Simulation summary

| compound | space group | system | lab value | functional | mean atomic volume [Å^3/atom] |
|---|---|---|---|---|---|
| Au | - | 2 GPa | Au (Fm-3m) at ambient pressure: volume = 16.88 Å³/atom (293 K, diffraction) | MACE-MPA-0 (machine-learned potential) | 17.8 |
| CuAu-ordered InGaSb2 | - | - | - | LDA | 30.3 |
| rhombohedral ScIn2GaO6 | R3, #146 | - | - | SevenNet-l3i5 (machine-learned potential) | 12.1 |
| orthorhombic SrHfO3 | Cmcm, #63 | - | - | PBE | 13.9 |
| CaC2-II | C2/c, #15 | - | CaC2 (P-1): volume = 16.32 Å³/atom (diffraction) | PET-MAD-S 1.6 (machine-learned potential) | 16.4 |
| hexagonal TiSiC2 | P63mc, #186 | - | - | revPBE | 12.1 |
| tetragonal CdSnO2 | P4mm, #99 | 1.5 GPa | - | rev-vdW-DF2 | 16.5 |
| NaLaScNbO6 | C2/m | - | - | PET-OMAD-S+D3(BJ) (machine-learned potential) | 12.4 |
| Cd4SeTe3 | R3m | - | - | PBE | 34.8 |
| hexagonal MoSSe | P63mc, #186 | uniaxial strain ε = +0.8% along [1-100] | - | PET-OMat-S+D3(BJ) (machine-learned potential) | 18.6 |
| HfSnTe4 | P-3m1 | - | - | PBE+D3(BJ) | 30.1 |
| La2SbBi | R-3m | - | - | PBEsol | 34.4 |
| monoclinic PtPdNi2Si4 | Pm, #6 | (100) biaxial strain, ε = +1% | - | PBE | 13.9 |
| orthorhombic ZnGa2Te4 | Aem2, #39 | - | - | PBE+D3 | 30.3 |
| YNi4Al8 | I4/mmm | - | - | PET-OMat-S (machine-learned potential) | 14.4 |
| rhombohedral Zr3Mo3GaSn | R3, #146 | 9 GPa | - | PBEsol | 17.0 |